Simulation summary

formula; symmetry; system; method; remark; atomic volume [A^3/atom]; observed
Cu₂Se₂TeTi; Imm2; -; PET-MAD-S 1.6 (machine-learned potential); -; 23.4; -
Y3Cu4Ge4; Immm; +1.5% uniaxial strain along [001]; PET-OMat-S (machine-learned potential); -; 17.9; -
Cs2La2TeSe3; P3m1; +3% biaxial strain in the (11-20) plane; SevenNet-0+D3(BJ) (machine-learned potential); -; 38.3; -
CaIn₂Sb; P4/mmm; P = 4.5 GPa; r²SCAN; -; 24.6; -
Co₄Cr₃; I4/mmm; -; PBEsol; doubtful: it relaxed to a cell whose proportions differ from the given one's by over 8%; 10.7; -
BaGe₂Mn₂; I4/mmm; +2% isotropic strain within the (001) plane; SevenNet-l3i5 (machine-learned potential); doubtful: it relaxed to a cell whose proportions differ from the given one's by over 8%; 21.6; -
V5CuC2; Immm; -; HSE06; -; 11.0; -
ordered Zr₀.₈Ti₀.₂In; P4/mmm; -; SevenNet-0 (machine-learned potential); -; 21.6; -
GeO₄Ti; C2; -; PBEsol; -; 20.6; -
Pd₆ScSn₂; P6̄2m; -; r2SCAN-L; -; 17.1; -
AlGaS2Te; Pmm2; -; PET-MAD-S 1.6 (machine-learned potential); -; 25.8; -
Ca₂N₂Sr; P3̄m1; -; vdW-DF3-opt2; -; 18.3; -
AlC₄LiN₄; P4̄3m; -; PBEsol; -; 21.0; -
Hg₂RbSb₂Tl; P3̄m1; -; PBEsol; -; 33.0; -
Ga2Sb2Se3Te3; P2/m; -; LDA; -; 25.7; -
AuCuGe₂La; I4̄m2; -; r²SCAN; -; 19.5; -
Al₂NiRh; Fm3̄m; -; rSCAN; -; 12.6; -
AgMg₃Y₄; P4/mmm; -; PBEsol; -; 25.4; -
PdPt₅; C2/m; -; CHGNet 0.3.0 (machine-learned potential); -; 15.6; -
Au₂BiCu₂Sn; Cmmm; -; r²SCAN; -; 19.2; -
B₄CrFe; P6/mmm; -; PBEsol; -; 7.3; -
AlPd₇; P1̄; -; PET-MAD-S 1.6 (machine-learned potential); -; 14.7; -
Rb2PuO2Cl4; C2/m; +1.6% biaxial strain in the (001) plane; mBEEF; -; 28.3; unstrained Rb2PuO2Cl4 (C2/m): volume 26.12 Å³/atom (100 K, diffraction)
Al₃Co₃Nb₂; P4mm; +0.75% strain applied along the [110] axis; r²SCAN; -; 13.7; -